First-principles data

[PBE+D3(BJ)] W2S3Se (P3m1, trigonal), (0001) biaxial strain, ε∥ = +1%, ε⊥ = 0: lowest optical phonon frequency at Γ (imaginary shown as negative) = 27.18 1/cm
[PBEsol] MoSe2, two-dimensional (2D) nanosheet, ε_biax = +2% in plane: average distance from each atom to its closest neighbor = 2.529 Å, thickness excluding van der Waals radii = 3.283 Å, minimum first-shell distance around Se = 2.529 Å, distance from selenium to the furthest atom in its first coordination sphere = 2.529 Å
[PBEsol] PbCdS2 (R-3m) (remark: without LO-TO splitting): top zone-centre optical mode = 251 1/cm
[PBEsol] AlAsO4 (I-4, tetragonal): effective mass of electrons = 0.59 m₀
[r2SCAN] ZrCo6Ge3Si3 (P-6m2, hexagonal): length of lattice vector a = 4.944 Å, lattice constant c = 7.601 Å, volumetric mass density = 7.709 g/cm^3, average distance from each atom to its closest neighbor = 2.377 Å, minimum first-shell distance around Ge = 2.351 Å, distance from germanium to the furthest atom in its first coordination sphere = 2.415 Å
[r2SCAN] LaSc2N3 (P-3m1, trigonal): ΔHf = -1.8 eV/atom
[PBEsol] MnZnO2 (P3m1), +1.6% uniaxial strain along [1-100] (remark: not the ground state): average strain perpendicular to the loading direction = -0.632 %
[PET-OMat-S (machine-learned potential)] TaNbO5 (Pm, monoclinic), (001) biaxial strain, ε∥ = +3%, ε⊥ = 0: E_strained − E_unstrained = 39.09 meV per atom, average in-plane normal stress (+ tensile, − compressive) = 13.61 GPa
[Stillinger-Weber (force field)] 4H-CdTe (P63mc) (remark: without LO-TO splitting): top zone-centre optical mode = 204 1/cm [lab value: CdTe (F-43m): highest zone-centre phonon = 141 cm⁻¹ (Raman scattering)]
[PBE] LiRh3 (Imm2), +1.6% biaxial strain in the (100) plane (remark: doubtful): E_strained − E_unstrained = 7.191 meV per atom
[PBEsol] LaAlH6 (R-3m), -0.5% biaxial strain in the (0001) plane: calculated Eg (direct) = 2.905 eV
[PBE] In2AlP2As (P3m1, trigonal): directionally averaged hole effective mass (harmonic mean) = 0.124 m₀, G_Hill = 32.53 GPa, aggregate Young's modulus Y (VRH) = 82.97 GPa, C11 = 110.4 GPa, C12 = 39.35 GPa
[SevenNet-l3i5 (machine-learned potential)] Al2InGaO6 (R3, rhombohedral): compression modulus = 196 GPa
[PBE] ZnSnBr6 (R-3), on the lattice of ZnTiBr6: calculated Eg (direct) = 0.802 eV
[PBE] B2 MgAg, +1.5% (001) biaxial strain: electronic density of states near the Fermi level (within about 0.2 eV) = 0.283 states/eV per atom, ⟨vF⟩ = 12.54 10⁵ m/s, E_strained − E_unstrained = 1.332 meV per atom, average in-plane normal stress (+ tensile, − compressive) = 0.998 GPa
[PBEsol] wurtzite AlP: static relative permittivity = 11 [lab value: AlP (zincblende, F-43m): static permittivity = 9.8]
[PBE] SnGeSi4N8 (Pm, monoclinic): effective mass of electrons = 0.44 m₀
[PBEsol] B5P3As2 (R3m): calculated energy gap = 0.9 eV
[PBE] CoCl2, two-dimensional (2D) nanosheet: ionization potential = 6.3 eV
[PBE] Hf2ZrNbN4 (P2/m), -2.4% biaxial strain in the (001) plane: distance from hafnium to the furthest atom in its first coordination sphere = 2.213 Å, out-of-plane strain ε⊥ for the (001) orientation = 2.132 %
[HSE06@PBE] MgZnO2 (R-3m, rhombohedral), (0001) biaxial strain, ε∥ = -4.5%, ε⊥ = 0: calculated energy gap = 5.1 eV [lab value: Mg0.5Zn0.5O (alloy): band gap = 4.5 eV (film, metastable solid solution)]
[PBE+D3(BJ)] Ga4AsSb3 (R3m), +4.5% biaxial strain in the (0001) plane: cell volume per atom = 30 Å3/atom
[PBEsol] EuZn2Ge2 (I4/mmm, tetragonal), at 0.5 gigapascals (remark: doubtful): electronic density of states near the Fermi level (within about 0.2 eV) = 0.508 states/eV per atom, spin polarization near the Fermi level = 26.69 %
[PBE+U] FeNbO4 (F222, orthorhombic): largest on-site spin moment = 4.154 μB
[PBE] InGaTe2, two-dimensional (2D) nanosheet (remark: doubtful): ionization potential = 5.3 eV
[MACE-MPA-0 (machine-learned potential)] Cd2HgZn3Te6 (P3m1, trigonal), P3m1 ordered phase, 10% dissimilar pairs: cell volume per atom = 33 Å3/atom
[rigid-ion Morse (force field)] Ba2ZrTiO6 (Fm-3m, cubic), at 5 gigapascals: cell volume per atom = 13 Å3/atom
[PET-OMat-S (machine-learned potential)] GaAlN2 (P3m1, trigonal), +2% (0001) biaxial strain: cell volume per atom = 12 Å3/atom
[LDA] Ti2Si3C3Sn2 (R3m, rhombohedral): length of lattice vector a = 3.129 Å, lattice constant c = 52.86 Å, volumetric mass density = 5.040 g/cm^3, average distance from each atom to its closest neighbor = 2.121 Å
[PBEsol] Sn3GeO8 (Cmmm), +2% uniaxial strain along [010]: directionally averaged hole effective mass (harmonic mean) = 1.440 m₀, E_strained − E_unstrained = 4.575 meV per atom, uniaxial stress σ (positive in tension) = 6.676 GPa
[PBEsol] Ge3Si3N8 (Pm), +2.25% biaxial strain in the (001) plane: cell volume per atom = 12 Å3/atom
[r2SCAN+rVV10] NiFeSe2 (P-4m2, tetragonal) (remark: not the ground state): electronic density of states near the Fermi level (within about 0.2 eV) = 0.777 states/eV per atom, ⟨vF⟩ = 2.912 10⁵ m/s, spin polarization near the Fermi level = 21.05 %, largest on-site spin moment = 3.187 μB